{"compound": "Mg4In3Al5S16", "space_group": "P-1", "method": "r2SCAN+rVV10", "net spin moment [μB per atom]": 0.00}
{"compound": "orthorhombic Ni3N (nickel nitride)", "space_group": "Cmmm", "method": "r2SCAN meta-GGA", "computed bandgap [eV]": 0.00, "experiment": "Ni3N (P6322): band gap 0 eV (metallic, no gap)"}
{"compound": "orthorhombic MoZnTeO6", "space_group": "P21212", "method": "r2SCAN+D4", "volume per atom [Å3/atom]": 13.2, "experiment": "volume 13.16 Å³/atom (293 K, diffraction)"}
{"compound": "orthorhombic La2BaBC2O", "space_group": "Cmcm", "method": "r2SCAN meta-GGA", "bulk modulus B_0 [GPa]": 93}
{"compound": "orthorhombic SeO2 (selenium(IV) oxide)", "space_group": "P212121", "method": "r2SCAN+rVV10", "shear modulus G [GPa]": 18, "modulus of elasticity in tension [GPa]": 43}
{"compound": "monoclinic Cr2Sr5N6", "space_group": "C2/c", "method": "r2SCAN meta-GGA", "bulk modulus B_0 [GPa]": 86}
{"compound": "monoclinic GaZnLiS3", "space_group": "Cm", "method": "HSE06 hybrid DFT", "computed bandgap [eV]": 3.42}
{"compound": "Y3AsS3", "space_group": "I4132", "system": "neutral S vacancy", "method": "r2SCAN meta-GGA", "ΔM_tot per vacancy [μB]": 1.01}
{"compound": "rhombohedral TaTiC2", "space_group": "R-3m", "method": "r2SCAN meta-GGA", "volume per atom [Å3/atom]": 10.7}
{"compound": "hexagonal Pt3Th", "space_group": "P63/mmc", "method": "DFT (PBEsol)", "heat of formation [eV per atom]": -1.06}
{"compound": "chalcopyrite In0.5Ga0.5P", "method": "r2SCAN meta-GGA", "ρ [g/cm3]": 4.48, "formation energy ΔE_cp relative to the most competing phases [meV per atom]": 12, "cohesive energy E_c [eV per atom]": 3.44}
{"compound": "trigonal ZnNiCo", "space_group": "P-3m1", "method": "r2SCAN meta-GGA", "remark": "the magnetic order is undecided", "site magnetic moment (max.) [μB]": 1.98, "μ_0M [T]": 0.00, "absolute value of the spin polarization at E_F [%]": 0.00, "energy change from FM to the most stable non-FM ordering [meV per magnetic atom]": -1}